Computed values

When MgRhCuSn (space group F-43m) is calculated with PET-OMat-S (machine-learned potential), the modulus of rigidity (Hill average) is 27.90 GPa, the Hill-averaged Young's modulus is 77.34 GPa, the C11 is 121.9 GPa, the C12 is 108.6 GPa, the C44 is 64.50 GPa and the Voigt-Reuss-Hill Poisson ratio ν_VRH is 0.386.

When NaLi2YP2 (space group P-3m1) (on the lattice of NaLi2AcP2) is calculated with GGA-PBEsol, the computed smallest direct gap is 1.297 eV.

We ran PET-MAD-S 1.6 (machine-learned potential) on Zr2BiSb (space group R3m) (-1.5% uniaxial strain along [0001]) and found that its average volume per atom is 25.8 Å³/atom.

We ran r²SCAN on Ta2HfVN4 (space group P4mm) and found that its average volume per atom is 10.5 Å³/atom.

When Zr3RuCd2 (space group P4/mmm) (on the lattice of Ti3RuCd2) is calculated with GGA-PBEsol, the lowest zone-center optical phonon frequency (negative if imaginary) is 82.63 cm⁻¹.

When trigonal silver fulminate (AgNCO) (space group R-3) is calculated with CAM-B3LYP, the computed band gap E_g is 7.27 eV.

We ran SevenNet-l3i5+D3(BJ) (machine-learned potential) on Al2NP (space group Pmc21) and found that its lowest zone-center optical phonon frequency (negative if imaginary) is 100.7 cm⁻¹.

When In3TiAl2Sb6 (space group Pmm2) is calculated with GGA-PBEsol, the ΔH_f is 0.00 eV per atom.

When Ti3Ir2NiInAl2 (space group Amm2) is calculated with SevenNet-l3i5 (machine-learned potential), the modulus of rigidity (Hill average) is 41.02 GPa, the Hill-averaged Young's modulus is 112.9 GPa, the Voigt-Reuss-Hill Poisson ratio ν_VRH is 0.377, the longitudinal wave velocity of the polycrystalline aggregate is 4.774 km/s, the isotropic aggregate V_S is 2.123 km/s and the θ_D^el is 287.2 K.

We ran OFR2 on Hg2B (space group P-3m1) and found that its ΔH_f is 0.35 eV per atom.

When Sc2SeTe (space group R-3m) is calculated with HISS, the computed band gap E_g is 0.00 eV.

When cubic BN is calculated with RPA@r2SCAN, the relative energy vs. the P63/mmc polymorph is -11.95 meV/atom.

We ran HSE06 on La4Cu3Ge (space group Pmm2) (+2.4% biaxial strain in the (001) plane) (remark: without LO-TO splitting) and found that its highest Γ-point phonon frequency is 144 cm⁻¹.

We ran SevenNet-0 (machine-learned potential) on Ca3Cd2P4 (space group C2/m) (remark: without LO-TO splitting) and found that its highest Γ-point phonon frequency is 375 cm⁻¹.

When zinc-blende GaN is calculated with PET-OMAD-S (machine-learned potential), the ΔH_f is -0.61 eV per atom. In the lab, GaN (P63mc) shows a formation enthalpy of -160 kJ/mol (298 K, thermochemical tables).

When Ta3AgAu (space group I4mm) is calculated with HSE06, the computed band gap E_g is 0.00 eV.

When Ba2MgIn3 (space group Cm) is calculated with GGA-PBEsol, the average volume per atom is 31.6 Å³/atom.

When ScAl2F9 (space group P-3m1) is calculated with EV93, the average high-frequency dielectric constant is 1.988, the orientationally averaged refractive index in the long-wavelength limit is 1.410 and the signed birefringence (n_ε − n_ω) is 0.006.

We ran HSE06 on stannite Cu2ZnGeS4 (space group I-42m) and found that its average volume per atom is 18.9 Å³/atom.

When Ti2Mo (space group I4/mmm) is calculated with HSE06 (remark: without LO-TO splitting), the highest Γ-point phonon frequency is 306 cm⁻¹.

When Cd6S3SeTe2 (space group P3m1) is calculated with PET-OMAD-S (machine-learned potential), the C44 is 13.20 GPa, the Voigt-Reuss-Hill Poisson ratio ν_VRH is 0.362, the longitudinal wave velocity of the polycrystalline aggregate is 3.600 km/s, the isotropic aggregate V_S is 1.672 km/s and the θ_D^el is 184.1 K.

We ran SCAN+rVV10 on In2Sb2SeSTe4 (space group Cm) and found that its ΔH_f is -0.29 eV per atom.

When Ba2Ir2Zn (space group R-3m) is calculated with SevenNet-0 (machine-learned potential) (remark: doubtful: it relaxed to a cell whose proportions differ from the given one's by over 8%; without LO-TO splitting), the highest Γ-point phonon frequency is 224 cm⁻¹.

We ran LDA on α-CF4 (space group C2/c) (remark: doubtful: the pseudopotential, basis or grid may have caused an error) and found that its average volume per atom is 10.8 Å³/atom. Experiment gives CF4 (C2/c) a volume of 13.32 Å³/atom (diffraction).